Computed values

AlCdCuS3 (space group Cm, monoclinic), neutral S monovacancy (V_S) (next to 2 Al, 1 Cd and 1 Cu), 36-atom cell by DFT-r2SCAN → mean outward relaxation of the nearest neighbours around the defect -0.133 angstrom, maximum host-atom displacement Δr_max 0.947 angstrom
Ba5InAl5 (space group P-6m2), Ga substituting for Al (4-fold site), 1 in 15 by DFT-HSE06 (remark: doubtful: the cells may differ in a second way, such as a distortion that only some of them made, so their differences needn't come from the stated change) → substitutional energy -0.37 eV
Al2Ag4La (space group I4/mmm, tetragonal), (1 0 0) face, 7.0 Å film by r²SCAN+SOC (remark: doubtful) → DOS within ~0.2 eV of EF 0.494 states/eV per atom
PtSe2Br2, 2D sheet by DFT-HSE06 → cell parameter a 3.787 angstrom, lattice parameter b 4.659 angstrom, height difference Δz between the highest and lowest atoms 4.663 angstrom
Hf5S6Se2Te2 (space group Cm, monoclinic) by rVV10 (remark: doubtful: it relaxed to a cell whose proportions differ from the given one's by over 8%) → DOS within ~0.4 eV of EF 0.141 states/eV per atom
Ca2PtPd (space group Fm-3m), (110) surface, 4.9 Å film by r²SCAN+SOC → γ_surf 0.80 J/m²
zinc blende magnesium selenide (space group F-43m, cubic), Hf-for-Mg substitution (Hf_Mg), 1 in 27 by DFT-r2SCAN → cell parameter a 5.961 angstrom, average distance from the impurity site to the 4 nearest atoms 2.638 angstrom, change in average atomic volume 0.720 %
Bi2AsTe (space group R-3m, rhombohedral) by rMS-RPBEl → DOS within ~0.4 eV of EF 0.535 states/eV per atom
Zn3Zr12Hf (space group P4/mmm, tetragonal), neutral C in an interstitial position (C_i), 32-atom cell, from the pure elements by DFT-PBEsol → defect formation enthalpy ΔHf -1.19 eV
Cd4As7P (space group P1, triclinic) by DFT-r2SCAN → me* 0.22 mₑ
VTi2Si2 (space group P4/mbm, tetragonal), (1 0 0) face, 12.9 Å film by DFT-r2SCAN → magnetic moment per atom 0.31 μ_B/atom
In2GeSTe2 (space group P3m1, trigonal), (11-20) face, 4.1 Å film by DFT-PBEsol → theoretical direct gap Eg,dir 0.691 eV
Ga2BaSe4 (space group Cccm, orthorhombic) by DFT (LDA) → me* 0.37 mₑ
MgLaInSiO6 (space group I-4) by DFT (LDA) → cell volume per atom 10.2 Å^3/atom
CaZnSbH (space group R3m), Sn substituting for Sb, 1 in 8 by LC-ωPBE (remark: doubtful: a missing or small moment may come from starting with too little spin, or none) → theoretical largest eigenvalue gap in the neighborhood of the Fermi level 1.274 eV, theoretical E_gap (HOMO-LUMO) 0.000 eV, total spin moment ms of the cell 0.000 μ_B, max. atomic spin moment ms 0.000 μ_B
Ni2V2O7 (space group C2/m) by B3LYP → theoretical largest eigenvalue gap in the neighborhood of the Fermi level 3.474 eV, theoretical E_gap (HOMO-LUMO) 3.474 eV, max. atomic spin moment ms 1.733 μ_B
Ta2Se (space group P4/nmm) by rVV10 → cell parameter a 3.412 angstrom, lattice constant c 10.19 angstrom [lab value: a = 3.375, c = 9.832 Å]
TiCu2Ag2S4 (space group I-42m, tetragonal), Se-for-S substitution (Se_S), 1 in 16 by DFT-r2SCAN → theoretical largest eigenvalue gap in the neighborhood of the Fermi level 1.707 eV, theoretical E_gap (HOMO-LUMO) 1.707 eV
ZnAuPd2 (space group Fm-3m, cubic), (1 1 0) face, 11.0 Å film by WC → E_vac − EF 4.92 eV
InNb (space group I4/mmm, tetragonal) by DFT-r2SCAN → cell parameter a 10.03 angstrom, lattice constant c 3.392 angstrom
Ga2In3As2Sb3 (space group R3m, rhombohedral), (11-20) face, 6.6 Å film by DFT (LDA) (remark: doubtful: it includes the strain energy of another functional's geometry) → γ_surf 0.60 J/m²
LaIr2GeP (space group P4/nmm) by DFT-PBEsol (remark: without LO-TO splitting) → highest phonon wavenumber at q = 0 (without LO–TO splitting) 442 cm-1
In2Pd3PtY2 (space group P3m1, trigonal), Cd-for-In substitution (Cd_In) (next to 6 Pd), 1 in 8 by DFT-PBEsol → DOS within ~0.4 eV of EF 0.528 states/eV per atom
HgSbTeI (space group Cm, monoclinic), (0 1 0) face, 10.6 Å film by DFT (LDA) → theoretical direct gap Eg,dir 0.827 eV
GaZn2AgSe4 (space group Pm, monoclinic), Br-for-Se substitution (Br_Se) (next to 1 Ga and 3 Zn), 1 in 16 by optB88-vdW (remark: doubtful: it includes the strain energy of another functional's geometry) → substitutional energy 0.36 eV
BiHf4AsP2 (space group P-6m2, hexagonal), Ta-for-Hf substitution (Ta_Hf) (3-fold site), 1 in 16 by DFT-HSE06 → substitutional energy 1.29 eV
Al12CuCo (space group Cmmm, orthorhombic) by PET-OMat-S (machine-learned potential) → arithmetic mean of the Voigt and Reuss shear moduli 25.65 GPa, isotropic Young's modulus in the Voigt–Reuss–Hill (VRH) scheme 70.13 GPa, ω_max(Γ) of the simulation cell 325.6 cm-1, ΔH_mix relative to CuAl6 (I4/mmm) and CoAl6 (I4/mmm) 8.497 meV per atom, ν (Hill average) 0.367, speed of sound (longitudinal, polycrystalline) 5.931 km s⁻¹
ZrSc3 (space group C2/m, monoclinic) by DFT-HSE06 → DOS within ~0.4 eV of EF 1.211 states/eV per atom
BSi2P (space group I-42d, tetragonal), (1 1 0) face, 12.3 Å film by DFT-PBEsol → E_vac − EF 4.82 eV
Pt2SnSe6, Pb-for-Sn substitution (Pb_Sn) in a sheet, 1 in 4 by DFT-HSE06 → substitutional energy 1.08 eV
SnGe3C2 (space group P3m1, trigonal), (11-20) face, 3.6 Å film by DFT-HSE06 (remark: doubtful: it includes the strain energy of another functional's geometry) → γ_surf 0.85 J/m²
Pt3ZrMg2 (space group P4/mmm, tetragonal), neutral Pt monovacancy (V_Pt) (next to 8 Mg and 4 Pt), 24-atom cell, from the pure elements by DFT-r2SCAN → defect formation enthalpy ΔHf 1.76 eV